Computed values

| crystal | space group | case | theory | remark | result | observed |
|---|---|---|---|---|---|---|
| Sn3ZnO4 | Pmm2 | - | LDA | doubtful: it includes the strain energy of another functional's geometry | formation energy -1.31 eV per atom | - |
| CuAu-type PtNi | - | - | PBEsol | - | magnetic moment 0.50 μB per atom | Ni0.5Pt0.5 (alloy, Fm-3m): saturation moment per atom 0.22 μB (average moment per atom) |
| monoclinic Bi2In2Ni3 | C2/m, monoclinic | - | PBEsol | - | density of states within about 0.2 eV of the Fermi level 0.526 states/eV per atom | - |
| monoclinic Cd4Zn2Se3Te3 | Cm, monoclinic | - | PBEsol | - | density 5.741 g/cm³; mean distance to the nearest neighbour 2.563 Å; lattice constant a 7.516 Å; lattice constant b 13.01 Å; lattice constant c 7.100 Å; β of the conventional cell 90.03 ° | - |
| As4P3I3 | Cm | sheet, 2 layers | PBE+D3(BJ) | - | cleavage energy 0.42 J/m² | - |
| monoclinic HfCdO3 | Cm, monoclinic | neutral vacant hafnium site (VHf) (7-fold site), 30-atom host supercell | HSEsol | - | computed widest gap near the Fermi level 1.693 eV; computed gap between filled and empty levels 0.791 eV; net spin moment of the cell 2 μB; largest spin moment on one atom 0.621 μB | - |
| orthorhombic CoB | Pnma, orthorhombic | (001) facet, 3.9 Å thick layer | PBEsol | - | density of states within about 0.2 eV of the Fermi level 1.187 states/eV per atom | - |
| tetragonal Ca2Rb4CsAs3 | I4/mmm, tetragonal | (100) facet, 8.2 Å thick layer | PBE | - | work function 2.04 eV | - |
| cubic Cu | Fm-3m, cubic | - | PBE | - | volume 11.9 Å³ per atom | volume 11.79 Å³/atom (293 K, diffraction) |
| 2H-GaS | - | nanosheet, 2L | LDA | - | hole mass (harmonic mean over directions) 3.358 m_e | - |
| orthorhombic InCuSSe | Pmm2, orthorhombic | - | PBEsol | - | lattice constant a 3.992 Å; lattice constant b 4.006 Å; lattice constant c 5.605 Å | - |
| AlB2-type YB2 | P6/mmm, hexagonal | (11-20) facet, 6.5 Å thick layer | PBEsol | - | density of states within about 0.2 eV of the Fermi level 0.578 states/eV per atom | - |